Within r2SCAN, triclinic Co2NiIr2Al5 in P1, No. 1 (Cm ordering) is found to have a lattice constant a of 4.129 Å, a lattice constant b of 5.067 Å, a lattice constant c of 6.541 Å, a density of 9.257 g/cm³ and a mean distance to the nearest neighbour of 2.503 Å.
Within r2SCAN, monoclinic Mg2SbN3 in C2/c, No. 15 is found to have a volume of 13 Å³ per atom.
Within N12, orthorhombic CaLaPd2Si4 in Amm2, No. 38 is found to have a volume of 18 Å³ per atom.
Within OFR2, rock-salt GaP in Fm-3m is found to have a volume of 17 Å³ per atom. Measurements on GaP (F-43m) find a volume of 20.24 Å³/atom (diffraction).